| compound | space group | system | functional | remark | result | expt. |
|---|---|---|---|---|---|---|
| Au2CoSnS4 | I-42m | - | r²SCAN+rVV10 | - | formation enthalpy -0.13 eV per atom | - |
| potassium diiodoaurate(I) | P63/mmc | - | HSE06 | - | density ρ 3.584 g/cm3; average nearest-neighbor distance 2.822 angstrom; cell parameter a 5.657 angstrom; length of lattice vector c 16.38 angstrom; avg. 1NN shell distance (I site) 2.559 angstrom | - |
| RhPt5 | C2/m | +3.6% uniaxial deformation along [100] | optPBE-vdW | - | average volume per atom 15.7 Å^3/atom | - |
| 1T-titanium(IV) sulfide | P-3m1 | - | rVV10 | - | near-Fermi-level density of states (DOS, window half-width ≈ 0.2 eV) 0.144 states/eV per atom | - |
| AlInSb2 | P-4m2 | - | RPA@r²SCAN | - | alloy formation enthalpy from the F-43m parent compounds InSb and AlSb 12.49 meV/atom | - |
| BaSrO2 | P4/mmm | - | r2SCAN | - | density ρ 5.504 g/cm3; average nearest-neighbor distance 2.684 angstrom; average bond length from Ba to its 6 closest atoms 2.686 angstrom; average bond length from Sr to its 6 closest atoms 2.686 angstrom | - |
| In2BP3 | Imm2 | - | HSE06 | - | calculated VBM–CBM gap 0.98 eV | - |
| HgZn4Te4S | I-4 | - | DD-r²SCANH+SOC | - | calculated VBM–CBM gap 1.75 eV | - |
| SnIn2S2Te2 | R3m | - | r²SCAN-L | - | near-Fermi-level density of states (DOS, window half-width ≈ 0.2 eV) 0.265 states/eV per atom | - |
| VCo5 | Cmmm | - | PBEsol | doubtful | near-Fermi-level density of states (DOS, window half-width ≈ 0.4 eV) 1.251 states/eV per atom; spin polarisation in the vicinity of the Fermi level -29.56 %; maximum spin magnetic moment on a single atom 1.220 μ_B | - |
| TiMo7 | P4/mmm | -2% equibiaxial strain in (001) | PET-OMat-S (machine-learned potential) | without LO-TO splitting | highest phonon wavenumber at q = 0 (without LO–TO splitting) 297 cm^-1 | - |
| PoAlGaSe4 | I-4 | - | r²SCAN+D4 | - | direction-averaged hole mass m_h (harmonic mean) 0.778 mₑ | - |
| Ba2Br5 | Ibam | -2.25% biaxial strain in the (001) plane, other dimensions held | vdW-DF-cx | - | near-Fermi-level density of states (DOS, window half-width ≈ 0.4 eV) 0.236 states/eV per atom | - |
| half-Heusler titanium nickel stannide | F-43m | - | PET-OMAD-S (machine-learned potential) | - | G_H 68.54 GPa; Young's modulus (Voigt–Reuss–Hill average) 173.9 GPa; elastic stiffness coefficient c11 229.0 GPa; elastic stiffness coefficient c12 73.18 GPa; elastic stiffness coefficient c44 62.92 GPa; Poisson's ratio from the Hill-averaged bulk and shear moduli 0.268 | shear modulus = 67.5 GPa (half-Heusler, isotropic polycrystal, printed as c44, RUS), Young's modulus = 171.6 GPa, Poisson's ratio = 0.271 (half-Heusler, polycrystal, hot-pressed) |
| W6RuCo | Pm-3 | - | r2SCAN | - | near-Fermi-level density of states (DOS, window half-width ≈ 0.2 eV) 1.042 states/eV per atom | - |
| Ta5Ti3C4 | Cm | - | r2SCAN | - | average bond length from Ti to its 3 closest atoms 2.164 angstrom; average bond length from Ta to its 3 closest atoms 2.170 angstrom | - |
| Nb5Ge | Cmmm | - | r2SCAN | - | near-Fermi-level density of states (DOS, window half-width ≈ 0.4 eV) 0.807 states/eV per atom; highest zone-center phonon frequency of the computed cell 250.9 cm^-1 | - |
| Ag2LiAsTe2Se2 | C2 | - | PET-OMAD-S (machine-learned potential) | - | average volume per atom 26.9 Å^3/atom | - |
| ScGe2InSeS4 | Cm | - | mTASK | - | electron effective mass m* 0.44 mₑ | - |
| Ta2Ru | P-3m1 | - | r2SCAN | - | cell parameter a 4.522 angstrom; length of lattice vector c 5.527 angstrom; density ρ 15.71 g/cm3; average nearest-neighbor distance 2.735 angstrom | - |
| Hg3SSe2 | P3m1 | -2.4% uniaxial deformation along [11-20] | PBEsol | - | strain energy 1.907 meV/atom; uniaxial stress (+ tensile, − compressive) -0.952 GPa | - |
| LiAg2NbSe3S | Cm | - | optB88-vdW | - | average volume per atom 29.0 Å^3/atom | - |
| TiZr2Al | I4/mmm | - | TM | - | formation enthalpy -0.24 eV per atom | - |
| Hg2Zn2STe3 | Pm | - | Stillinger-Weber (force field) | without LO-TO splitting | highest phonon wavenumber at q = 0 (without LO–TO splitting) 393 cm^-1 | - |